MgCrB3O7 (space group Cmme); r²SCAN; total magnetic moment per atom 0.00 μB per atom
V₂GeO₂, 2D sheet; PBEsol; total magnetic moment per atom 0.38 μB per atom
CoMnAs (space group P4/nmm); PBE; total magnetic moment per atom 0.98 μB per atom
NiAs2O4 (space group P42/mbc); PBEsol; total magnetic moment per atom 0.29 μB per atom
Mg₄EuSrSb₄ (space group P2/m); LDA (VWN); total magnetic moment per atom 0.70 μB per atom
Mn2RhC2 (space group Cmcm); PBE; total magnetic moment per atom 1.06 μB per atom
NiFeSr₂O₆ (space group P4/mmm), +2.25% shear strain between [001] and [100]; PBE (remark: doubtful); total magnetic moment per atom 0.38 μB per atom [measured: unstrained SrFe0.5Ni0.5O3 (alloy, Pm-3m): saturation moment per atom = 0.36 μB (5 K, SQUID magnetometry)]
CrWNb₂N₄ (space group Fmm2); PBEsol; total magnetic moment per atom 0.15 μB per atom
VWS₄ (space group P-3m1), +2% biaxial strain in the (0001) plane; PBE+D3(BJ); total magnetic moment per atom 0.13 μB per atom
CoPd₃ (space group C2/c); LDA; total magnetic moment per atom 0.76 μB per atom [measured: CoPd3 (phase not stated): saturation moment per atom = 0.84 μB]
AlRuLa₂O₆ (space group P4/mmm), at 4 GPa; HSE06 (remark: doubtful); total magnetic moment per atom 0.10 μB per atom
Ni₂Co₂Fe₃Mn (space group Fmmm), -1% biaxial strain in the (001) plane; LDA; total magnetic moment per atom 2.01 μB per atom